Computed values

| Formula | Symmetry | Case | lab value | Functional | Remark | Average volume per atom [Å^3/atom] |
|---|---|---|---|---|---|---|
| NbPtAl2 | Cmmm | - | - | PET-OMat-S (machine-learned potential) | - | 15.8 |
| tetragonal lead diselenide (PbSe2) | I4/mcm, no. 140 | pressure: 1 GPa | - | SOGGA | - | 25.3 |
| rhombohedral InBiTe2 | R3m, no. 160 | - | - | r2SCAN meta-GGA | - | 35.5 |
| hexagonal SrLiSb | P-6m2, no. 187 | - | SrLiSb (Pnma): volume 27.29 Å³/atom (diffraction) | optB88-vdW | - | 29.1 |
| monoclinic SbFeO3 | Pm, no. 6 | - | - | CHGNet 0.3.0 (machine-learned potential) | not the ground state | 13.9 |
| cubic strontium dihydride (SrH2) | Fm-3m, no. 225 | - | SrH2 (Pnma): volume 14.93 Å³/atom (293 K, diffraction) | DFT-LDA | - | 15.7 |
| orthorhombic caesium lead bromide | - | +1.6% strain applied along the [010] axis | unstrained CsPbBr3 (Pnma): volume 39.66 Å³/atom (293 K, diffraction) | DFT (PBEsol) | - | 36.8 |
| orthorhombic Nb2PtSi2 | Immm, no. 71 | - | - | MS-PBEl | - | 15.2 |
| tetragonal RuPt2CuAl2 | P-4m2, no. 115 | - | - | DFT (PBEsol) | - | 16.4 |
| monoclinic KCd2InTeSe3 | Cm, no. 8 | - | - | HSE06 hybrid DFT | - | 33.1 |
| HfNbO4 | I-4m2 | at 12 GPa | - | AM05 | - | 12.4 |
| orthorhombic ZrSbSe | Immm, no. 71 | - | - | optB88-vdW | - | 23.8 |
| tetragonal ordered Cd0.8Hg0.2Se0.2Te0.8 | I-4, no. 82 | - | - | r2SCAN meta-GGA | - | 33.9 |
| tetragonal magnesium selenide (MgSe) | P4_2/mnm, no. 136 | - | - | r²SCAN+rVV10 | - | 27.0 |
| cubic VRh3 | Pm-3m, no. 221 | - | volume 13.55 Å³/atom (diffraction) | DFT (PBEsol) | - | 13.2 |
| orthorhombic Y4Se3O4 | Amm2, no. 38 | - | - | PBEsol0 | - | 17.4 |
| chalcopyrite silver gallium ditelluride | - | - | volume 29.51 Å³/atom (diffraction) | r2SCAN meta-GGA | - | 30.6 |
| tetragonal ordered Cd0.5Hg0.5Se | I-42d, no. 122 | - | - | HSE06 hybrid DFT | - | 29.2 |
| Zr3S2Se4 | P-3m1 | -2% biaxial strain in the (0001) plane | - | HSE06+D3(BJ) | - | 22.2 |
| B2 RuAl | Pm-3m | +1.5% biaxial strain in the (110) plane | unstrained RuAl (Pm-3m): volume 13.39 Å³/atom (diffraction) | r2SCAN meta-GGA | - | 13.5 |
| tetragonal MgGa2SnAs4 | I-42m, no. 121 | - | - | PBE0 | - | 25.1 |
| γ-magnesium orthogermanate | - | - | volume 10.01 Å³/atom (diffraction) | DFT-LDA | - | 9.8 |
| AgCu8 | I4/mmm | - | - | BEEF-vdW | - | 13.0 |
| TaNbPd10 | C2/m | - | - | r2SCAN meta-GGA | - | 15.2 |